DFT results

| Compound | Symmetry | Case | Theory | Remark | Result |
|---|---|---|---|---|---|
| Er1 Tl7 | P4/mmm | - | r²SCAN+rVV10 | 4f moments left out | net magnetization 0.00 μB/atom |
| Cu2 La5 | C2/c | - | DFT-r2SCAN | - | bulk modulus K 31 GPa |
| Ir3 Ni1 Si2 | P-4m2 | - | DFT-r2SCAN | - | mean E_vac for a set of vacancies 2.28 eV |
| D019 Fe3Sn | - | - | DFT-r2SCAN | - | bulk modulus K 116 GPa |
| Cr4 O32 P8 Ru1 Sn3 | Cm | - | DFT-HSE06 | the magnetic order is undecided | largest local moment 3.11 μB; spontaneous magnetization 0.29 T; energy of the lowest non-ferromagnetic order relative to the ferromagnetic state 0.0 meV per magnetic atom |
| InGa2AlO6 | C2/c | interstitial S | r²SCAN, against HSE06's band edges | - | donor energy level below the bottom of the conduction band 2.06 eV; acceptor level position above E_v 3.73 eV; depth of the deepest CTL from the closest band edge 1.79 eV |
| Ruddlesden–Popper Ba3Zr2O7 | - | - | DFT-r2SCAN | - | stabilisation energy of the self-trapped hole relative to the delocalised hole 0.53 eV; hole polaron level above the VBM 1.59 eV |
| As7 Ga8 P1 | F-43m | - | the study of doping limits (r²SCAN, against HSE06's band edges) | - | n-type doping limit below the CBM -0.23 eV; Fermi-level limit for hole doping, measured upward from the top of the valence band -0.79 eV; lesser of the p-type doping limit above E_V and the n-type doping limit below E_C -0.79 eV |
| Al1 C1 Ta1 Ti1 | P-3m1 | - | DFT-r2SCAN | - | atomic volume 14.1 Å³ per atom |
| Al1 Cu2 Ga1 Se4 (101) surface | I-4 | - | r²SCAN+rVV10 | - | surface formation energy 0.59 J/m2 |
| Ca11 F12 O12 Sn1 | P1 | - | DFT-r2SCAN | - | ρ 3.39 g cm⁻³; energy relative to the most stable decomposition products 156 meV atom⁻¹; cohesive energy 5.01 eV/atom |
| Zn15CrHf16O48 | P1 | - | DFT-r2SCAN | - | shear modulus G 77 GPa; Young modulus 206 GPa |
| KZn(HPO4)(H2PO4)·H2O | P-1 | - | r²SCAN+rVV10 | - | net magnetization 0.00 μB/atom |
| delafossite cuprous ferrite (01-12) surface | R-3m | - | r²SCAN+U+rVV10 | - | ionization potential 5.43 eV |
| YS2 | C2/m | - | PBEsol ΔSCF, scaled to measurement | - | estimated E_abs (Ce³⁺, lowest 4f→5d) 2.70 eV |
| La2TlN | Cmcm | - | DFT-r2SCAN | - | atomic volume 24.6 Å³ per atom |